First-principles data

compound; space group; system; functional; remark; result; experiment
(10-10) Zr2N surface; P-3m1, trigonal; 8.5-Å-thick slab; WC; -; N(E) within ~0.2 eV of EF 1.274 states/eV per atom; -
HfPd3; Pm-3m, cubic; Ti at the Hf position, sublattice concentration 1/8; vdW-DF2; doubtful: it includes the strain energy of another functional's geometry; substitution energy 0.58 eV; -
CsRbCa2Bi2; P4mm; neutral Cs vacancy, 24-atom cell; SOGGA11-X; doubtful; "calculated HOMO-LUMO energy gap ΔEHL 1.326 eV; total spin moment ms of the cell 1 μB"; -
TiRh2; -; (010) film, about 8 Å thick, with Ir for the outermost Rh; HISS; -; N(E) within ~0.2 eV of EF 0.504 states/eV per atom; -
Mg6RhAg; I4/mmm, tetragonal; -; DFT (PBEsol); without LO-TO splitting; highest optical phonon frequency at Γ 267 cm-1; -
BaCaRh2Ge2; P4mm, tetragonal; Sb at the Ge position (site 2 of 2), sublattice concentration 1/8; r²SCAN+SOC; doubtful: the average over energy may be far from the value at the Fermi level itself, and can even change the other way; N(E) within ~0.4 eV of EF 0.491 states/eV per atom; -
BaMg2; P63/mmc; La substituting for Ba, 1 in 12; r²SCAN+rVV10; -; N(E) within ~0.4 eV of EF 0.790 states/eV per atom; -
ilmenite NiTiO3; -; Ta at the Ni position, sublattice concentration 1/8; DFT (r2SCAN); not the ground state; "calculated largest gap near EF 1.752 eV; calculated HOMO-LUMO energy gap ΔEHL 0.000 eV"; -
Sc4GeS2; P21/m, monoclinic; Al at the Ge position, sublattice concentration 1/4; DFT (PBEsol); -; N(E) within ~0.4 eV of EF 0.647 states/eV per atom; -
In3AlSb4; R3m, rhombohedral; Cd at the In position (site 3 of 3), 16.7% Cd doping; hybrid DFT (HSE06); -; calculated HOMO-LUMO energy gap ΔEHL 0.000 eV; -
ScSe; Cmcm, orthorhombic; -; DFT (r2SCAN); -; volume per atom 20.5 Å3/atom; ScSe (Fm-3m): volume 20.09 Å³/atom (diffraction)
LiCl2; P-1; (100) surface, 17.5 Å film; DFT (PBEsol); -; surface energy σ 0.13 J/m²; -
Cu2HfSe3; P21/m, monoclinic; 2D sheet, 1L; r²SCAN+D3(BJ); -; ionization potential (IP) 4.93 eV; -
(111) CaTl3 surface; Pm-3m, cubic; 22.0-Å-thick slab; r²SCAN+SOC; doubtful: it includes the strain energy of another functional's geometry; surface energy σ 0.42 J/m²; -
(110) Ir4Pt5 surface; I4/mmm, tetragonal; 11.7-Å-thick slab; hybrid DFT (HSE06); -; N(E) within ~0.2 eV of EF 1.057 states/eV per atom; -
(010) Pd5NiGeSi2 surface; Amm2, orthorhombic; 11.3-Å-thick slab; MACE-MPA-0 (machine-learned potential); -; surface energy σ 1.38 J/m²; -
(100) In3Al2PAs4 surface; Imm2, orthorhombic; 6.2-Å-thick slab; DFT (LDA); doubtful: it includes the strain energy of another functional's geometry; surface energy σ 0.81 J/m²; -
Na2CaZn2O4; C2/m; Ga substituting for Zn, 1 in 6; vdW-DF2; -; "calculated largest gap near EF 1.868 eV; calculated HOMO-LUMO energy gap ΔEHL 0.000 eV"; -
(110) Nb2MoCo surface; Fm-3m, cubic; 4.4-Å-thick slab; hybrid DFT (HSE06); doubtful: it includes the strain energy of another functional's geometry; surface energy σ 2.70 J/m²; -
YZnPS; R-3m, rhombohedral; -; DFT (LDA); -; hole eff. mass (directional harmonic avg.) 0.289 m_e; -
Ta3WRu2; P4/mmm; (101) surface, 12.0 Å film; r²SCAN+SOC; -; workfunction 4.30 eV; -
MgZn2SSe2; I-4m2; (100) surface, 9.9 Å film; r²SCAN-L; doubtful: it includes the strain energy of another functional's geometry; surface energy σ 0.46 J/m²; -
orthorhombic perovskite BaTiO3; -; Au at the Ti position, sublattice concentration 1/6; MACE-MPA-0+D3(BJ) (machine-learned potential); -; substitution energy 10.50 eV; -
NdP; Fm-3m; -; DFT (r2SCAN); -; E_f -1.80 eV/atom; -